In experiments on LiGaSe2 (Pna21), the band gap is 3.13 eV (295 K, optical transmittance). Within HISS, lithium selenogallate (LiGaSe₂) (space group #33) is found to have a computed band gap by HISS of 3.68 eV and a computed excess of the least direct gap over the band gap by HISS of 0.00 eV. Within r²SCAN, cesium lanthanum indium chloride (Cs₂LaInCl₆) (space group #225) is found to have a magnetic moment of 0.00 μB per atom. In experiments on AgCrSe2 (R3m), the volume is 20.66 Å³/atom (4 K, diffraction). Within r²SCAN, silver chromium diselenide (AgCrSe₂) (space group #186) is found to have a volume of 21.2 Å³ per atom. lithium platinum oxide (Li₈PtO₆) (space group #148) was studied in HSE06, where its computed least direct gap equals 4.05 eV. Within PBE, iron cobalt boride (FeCoB) (space group #127) is found to have a largest atomic moment of 1.94 μB, a magnetisation of 1.31 T, a size of the spin polarisation at Fermi level of 42 % and a lead of parallel spins over the best other order of 61 meV per magnetic atom. Within r²SCAN, MgBe3H8 (space group P-4) is found to have a density of 0.85 g/cm³, an energy above competing phases of 39 meV/atom and a cohesive energy of 2.74 eV/atom. Within HSE06, baryte (barium sulfate) is found to have a magnetic moment of 0.00 μB per atom. magnesium beryllium oxide (MgBeO₂) (space group #33) was studied in r²SCAN, where its magnetic moment equals 0.00 μB per atom. Sr2MgH6 (space group P-3m1) was studied in r²SCAN, where its computed least direct gap equals 3.73 eV. Within HSE06, ordered Cs₀.₅Li₀.₅Cl (space group #119) is found to have a computed band gap of 6.94 eV. K2LiVO4 (space group C2/m) was studied in HSE06, where its computed band gap equals 5.65 eV. Within r²SCAN, TlAlSiO₄ (space group #62) is found to have a density of 5.10 g/cm³, an energy above competing phases of -35 meV/atom and a cohesive energy of 5.81 eV/atom. Within vdW-DF-cx, barium lead iodide (BaPb₂I₆) (space group #148) is found to have a volume of 44.6 Å³ per atom. Within r2SCAN+U+rVV10, manganese chloride (Mn₅Cl₈) (space group #12) is found to have a formation energy of -1.42 eV per atom. EuNiCu intermetallic (space group #74) was studied in r²SCAN, where its volume equals 16.5 Å³ per atom. zinc beryllium selenide (ZnBeSe₂) (space group #21) was studied in r2SCANh, where its computed band gap equals 3.70 eV. Experimentally, FeO(OH) (Pnma) has an ordered moment of 3.8 μB (powder, for Fe, quoted from Bocquet and Kennedy). Experimentally, FeO(OH) (goethite, Pnma) has a saturation magnetisation of 0.0025 T (weak parasitic ferromagnetism, approximate). iron(III) oxide-hydroxide (FeO(OH)) (space group #109) was studied in r²SCAN, where its largest atomic moment equals 3.74 μB, its magnetisation equals 0.00 T and its lead of parallel spins over the best other order equals -139 meV per magnetic atom. actinium aluminum oxide (AcAlO₃) (space group #221) was studied in r²SCAN, where its volume equals 11.5 Å³ per atom. Within PBE, niobium iron boride (NbFeB) (space group #189) is found to have a magnetic moment of 0.07 μB per atom. Within PBE, TaSe2 (space group P6322) is found to have a formation energy of -0.61 eV per atom. Measurements on NaLiTe (Pnma) find a volume of 25.07 Å³/atom (diffraction). Within HSEsol, sodium lithium telluride (NaLiTe) (space group #189) is found to have a volume of 23.9 Å³ per atom. Within HSE06, potassium hexafluoronickelate (K₂NiF₆) (space group #225) is found to have a volume of 15.4 Å³ per atom. Within the learned potential PET-MAD, at its own relaxed structure and not DFT's, RbCdScTe3 (space group P21/m) is found to have a volume, as a learned potential alone relaxes it of 35.34 Å³ per atom, a formation energy, as a learned potential alone relaxes it of -1.171 eV per atom and an energy above rivals, as a learned potential alone relaxes it of 26 meV per atom. Within PBE, potassium copper titanium sulfide (K₂Cu₂TiS₄) (space group #132) is found to have a volume of 22.5 Å³ per atom.